We ran HSE06 hybrid DFT on Ga6AlN7 (Cm) and found that its calculated max. energy gap near E_F is 3.306 eV and its calculated highest occupied to lowest unoccupied eigenvalue gap is 3.306 eV.
When MgCdZn4O6 (P3) is calculated with MS-B86bl, the calculated max. energy gap near E_F is 1.100 eV and the calculated highest occupied to lowest unoccupied eigenvalue gap is 1.100 eV.
When an In substitutional on Hg in Rb2K2HgP2 (R-3m, no. 166) (on 1 of 4 sublattice sites) is calculated with HSE06 hybrid DFT, the calculated max. energy gap near E_F is 0.838 eV and the maximum spin magnetic moment on a single atom is 0.026 μ_B.
We ran DFT-LDA on Ca2VN3 (Cmc2_1, no. 36) and found that its calculated max. energy gap near E_F is 1.792 eV and its calculated highest occupied to lowest unoccupied eigenvalue gap is 1.792 eV.
When a vanadium substitutional on Cu in CuBC4N4 (P-43m, no. 215) (on 1 of 4 sublattice sites) is calculated with HSE12s (remark: doubtful: the run may have ended in a false, metastable or unconverged electronic or spin state), the calculated max. energy gap near E_F is 2.093 eV.
When a Cu substitutional on Co (site 2 of 2) in Co3Se4O10Cl2 (C2/m, no. 12) (on 1 of 6 sublattice sites) is calculated with CAM-B3LYP (remark: doubtful), the calculated max. energy gap near E_F is 6.196 eV.
When IrGeSe (P-1, no. 2) is calculated with mBJ, the calculated max. energy gap near E_F is 1.037 eV and the calculated highest occupied to lowest unoccupied eigenvalue gap is 1.037 eV.
We ran PBE0 on a Te substitutional on Ge in cubic In2Ge2O7 (on 1 of 8 sublattice sites) and found that its calculated max. energy gap near E_F is 2.730 eV and its calculated highest occupied to lowest unoccupied eigenvalue gap is 2.730 eV. As measured, undoped In2Ge2O7 (C2/m) has a band gap of 4.43 eV.
We ran HSE06 hybrid DFT on a Cd substitutional on Zn in Cu2ZnO4 (I4_1/amd, no. 141) (on 1 of 4 sublattice sites) (remark: not the ground state) and found that its calculated max. energy gap near E_F is 1.583 eV, its calculated highest occupied to lowest unoccupied eigenvalue gap is 1.583 eV, its M_tot per cell is 16 μ_B and its maximum spin magnetic moment on a single atom is 1.104 μ_B.
We ran HISS on a Te substitutional on Se in ordered GeS1.5Se0.5 (Cm, no. 8) (on 1 of 6 sublattice sites) and found that its calculated max. energy gap near E_F is 2.745 eV and its calculated highest occupied to lowest unoccupied eigenvalue gap is 2.745 eV.
We ran LAK on a sheet of LuOBr and found that its calculated max. energy gap near E_F is 4.512 eV and its calculated highest occupied to lowest unoccupied eigenvalue gap is 4.512 eV.
We ran HSE06 hybrid DFT on an Al substitutional on Hg in ordered Cd0.75Hg0.25S0.75Se0.25 (Cm, no. 8) (on 1 of 4 sublattice sites) and found that its calculated max. energy gap near E_F is 1.200 eV and its calculated highest occupied to lowest unoccupied eigenvalue gap is 0.000 eV.
We ran RS-DDH on AlN (R3m, no. 160) and found that its calculated max. energy gap near E_F is 5.737 eV and its calculated highest occupied to lowest unoccupied eigenvalue gap is 5.737 eV. In the lab, AlN (phase not stated) shows a band gap of 6.28 eV (5 K, direct, optical absorption).
When a Sb substitutional on Ge (site 6 of 8) in ordered GeS0.375Se0.125Te0.5 (Cm, no. 8) (doped with 4.17% antimony) is calculated with HSE06 hybrid DFT, the calculated max. energy gap near E_F is 0.343 eV and the calculated highest occupied to lowest unoccupied eigenvalue gap is 0.000 eV.
When a neutral Ta-site vacancy in LaTaN2O (Pmc2_1, no. 26) (40 atoms/cell) is calculated with TASK, the calculated max. energy gap near E_F is 0.783 eV and the calculated highest occupied to lowest unoccupied eigenvalue gap is 0.000 eV. Measurements on undoped LaTaN2O (C2/m) find a band gap of 1.99 eV (powder, diffuse reflectance).
When a Sb substitutional on Se (next to 2 Cd and 2 Hg) in Cd2HgSe2Te (Cm, no. 8) (on 1 of 12 sublattice sites) is calculated with r2SCAN meta-GGA, the calculated max. energy gap near E_F is 0.320 eV and the calculated highest occupied to lowest unoccupied eigenvalue gap is 0.000 eV.
We ran HSE06 hybrid DFT on a neutral Pd-site vacancy in Tl2PdBr4 (P4/mmm, no. 123) (28 atoms/cell) (remark: doubtful) and found that its calculated max. energy gap near E_F is 1.651 eV.
We ran DD-PBE0 on a neutral Mg-site vacancy in MgZn2S3 (I-4m2, no. 119) (30 atoms/cell) and found that its calculated max. energy gap near E_F is 2.801 eV, its calculated highest occupied to lowest unoccupied eigenvalue gap is 0.597 eV, its M_tot per cell is 2 μ_B and its maximum spin magnetic moment on a single atom is 0.300 μ_B.
We ran r2SCAN0 on an Au substitutional on Ag in AgCuCdGeSe4 (I-4, no. 82) (on 1 of 4 sublattice sites) and found that its calculated max. energy gap near E_F is 1.646 eV and its calculated highest occupied to lowest unoccupied eigenvalue gap is 1.646 eV.
We ran DFT (PBEsol) on a Ga substitutional on Cd (site 2 of 2) in Cd2HgS3 (P6_3mc, no. 186) (on 1 of 12 sublattice sites) and found that its calculated max. energy gap near E_F is 0.235 eV and its calculated highest occupied to lowest unoccupied eigenvalue gap is 0.000 eV.
When chalcopyrite CuAlSe2 is calculated with DFT-LDA, the calculated max. energy gap near E_F is 1.123 eV and the calculated highest occupied to lowest unoccupied eigenvalue gap is 1.123 eV. Experiment gives CuAlSe2 (I-42d) a band gap of 2.67 eV (direct).
When a Bi substitutional on Te (site 3 of 5) in TlGe3SbTe5 (Cm, no. 8) (on 1 of 15 sublattice sites) is calculated with HSE06 hybrid DFT, the calculated max. energy gap near E_F is 0.480 eV and the calculated highest occupied to lowest unoccupied eigenvalue gap is 0.000 eV.
We ran TM on Ga7As5Sb2 (P1, no. 1) and found that its calculated max. energy gap near E_F is 0.332 eV and its calculated highest occupied to lowest unoccupied eigenvalue gap is 0.332 eV.
We ran HSE06 hybrid DFT on Sb substituting for Ge (site 1 of 5) in Ge5Si7 (Pm) (1 in 10) and found that its calculated max. energy gap near E_F is 0.894 eV and its calculated highest occupied to lowest unoccupied eigenvalue gap is 0.000 eV.
When Cl substituting for F (site 2 of 2) in Sr2ZnTe2F2 (P-4m2) (1 in 8) is calculated with DFT (PBEsol), the calculated max. energy gap near E_F is 1.726 eV and the calculated highest occupied to lowest unoccupied eigenvalue gap is 1.726 eV.
When a neutral Te-site vacancy (site 3 of 5) in ordered Mg0.8Cd0.2Te (R3m, no. 160) (30 atoms/cell) is calculated with LMBJ, the calculated max. energy gap near E_F is 1.904 eV and the calculated highest occupied to lowest unoccupied eigenvalue gap is 1.904 eV.
When a Se substitutional on Cl in Rb2LiLuCl6 (Fm-3m, no. 225) (doped with 16.7% selenium) is calculated with optB88-vdW, the calculated max. energy gap near E_F is 3.535 eV and the calculated highest occupied to lowest unoccupied eigenvalue gap is 0.000 eV.
When CdHgC4N4S4 (P1) is calculated with HSE06 hybrid DFT, the calculated max. energy gap near E_F is 3.603 eV and the calculated highest occupied to lowest unoccupied eigenvalue gap is 3.603 eV. Measurements on CdHgC4N4S4 (I-4) find a band gap of 3.27 eV.
We ran r2SCAN+rVV10 on an In substitutional on Sn in Cd2HfSnO6 (R3, no. 146) (on 1 of 4 sublattice sites) (remark: doubtful: the moment doesn't fit the electron count, so bands are partly filled on this k-mesh) and found that its calculated max. energy gap near E_F is 2.523 eV and its calculated highest occupied to lowest unoccupied eigenvalue gap is 0.000 eV.
When Ga7AlSe6S2 (P3m1) is calculated with r2SCAN+rVV10, the calculated max. energy gap near E_F is 1.384 eV and the calculated highest occupied to lowest unoccupied eigenvalue gap is 1.384 eV.
We ran HSE06 hybrid DFT on Cl substituting for Te (next to 2 Hg and 2 Zn) in Hg2Zn2SeTe3 (P-4m2) (1 in 12) and found that its calculated max. energy gap near E_F is 0.552 eV and its calculated highest occupied to lowest unoccupied eigenvalue gap is 0.000 eV.
We ran CAM-B3LYP on ordered HfS0.75Se1.25 (Pm, no. 6) and found that its calculated max. energy gap near E_F is 4.006 eV and its calculated highest occupied to lowest unoccupied eigenvalue gap is 4.006 eV.